DFT results

## L12 AuCu<sub>3</sub> (Pm-3m), at 12 GPa
MACE-MPA-0 (machine-learned potential) results
average volume per atom: 12.6 A^3/atom
observed: AuCu3 (Pm-3m) at ambient pressure: volume = 13.08 Å³/atom (diffraction)

## CaTi4S8 (R-3m), +2% uniaxial strain along [11-20], other dimensions held
DFT (PBE) results
avg. NN distance r<sub>NN</sub>: 2.470 Å
d<sub>min</sub>(Ca–first shell): 2.798 Å
longest Ca–neighbour distance in the first coordination sphere: 2.821 Å

## NaInGeS<sub>4</sub> (P6<sub>3</sub>), at 8 GPa
PBE0 results
theoretical electronic band gap: 3.13 eV

## GeSc<sub>2</sub>SeTe<sub>3</sub> (Imm2), +1.6% uniaxial strain along [010]
DFT (PBE) results
strain energy E<sub>s</sub>: 2.416 meV/atom
longitudinal stress in uniaxial tension (+) or compression (−): 1.666 GPa

## InSe (I4/mcm), -1% uniaxial strain along [001]
DFT (r2SCAN) results
strain energy E<sub>s</sub>: 0.602 meV/atom
longitudinal stress in uniaxial tension (+) or compression (−): -0.677 GPa

## Mo2S3Se (P3m1), -1% uniaxial strain along [1-100]
PBE+D3(BJ) results
average volume per atom: 17.7 A^3/atom

## HfO2 (Pca21), +1% uniaxial strain along [100]
HSE06@PBE results
theoretical minimum direct band gap: 6.540 eV
observed: unstrained HfO2 (monoclinic, P21/c): smallest direct gap = 5.61 eV (powder, 300 K, diffuse reflectance)

## Ru2PS2Br (P21), +0.75% biaxial strain in the (001) plane
PET-MAD-S 1.6 (machine-learned potential) results
average volume per atom: 16.6 A^3/atom

## LiAlO<sub>2</sub> (Cmmm), on the lattice of LiGaO2
HSE06@PBE results
theoretical electronic band gap: 5.44 eV

## ordered Ta<sub>0.8</sub>Nb<sub>0.2</sub>C (R-3m), -2% uniaxial strain along [0001]
AM05 results
average volume per atom: 10.8 A^3/atom

## La<sub>4</sub>BiSb<sub>3</sub> (Pm-3m), -0.75% uniaxial strain along [001]
SevenNet-0 (machine-learned potential) results
average volume per atom: 35.4 A^3/atom

## ordered Ga<sub>0.5</sub>Al<sub>0.5</sub>Sb (Cm)
PET-MAD-S 1.6 (machine-learned potential) results
remark: without LO-TO splitting
highest Γ-point phonon frequency: 323 cm-1

## Bi2Te2Se (R-3m)
PBE+D3(BJ) results
unit cell dimension a: 4.298 Å
unit-cell parameter c: 29.74 Å
density: 7.874 g/cm3
avg. NN distance r<sub>NN</sub>: 3.058 Å
d<sub>min</sub>(Te–first shell): 3.051 Å
longest Te–neighbour distance in the first coordination sphere: 3.051 Å
observed: a = 4.28, c = 29.86 Å (tetradymite type, hexagonal axes), density = 7.5 g/cm³ (kawazulite)

## Ag2ZnSiSe4 (I-4)
r2SCAN+D3(BJ) results
theoretical minimum direct band gap: 1.383 eV

## Pb<sub>2</sub>Si<sub>4</sub>C<sub>3</sub>Ge<sub>3</sub> (P3m1)
rev-vdW-DF2 results
density of electronic states g(E) within roughly 0.4 eV on either side of the Fermi level: 0.255 states/eV per atom

## CdHgZn2Se4 (P3m1)
PET-OMAD-S (machine-learned potential) results
bulk modulus B: 55 GPa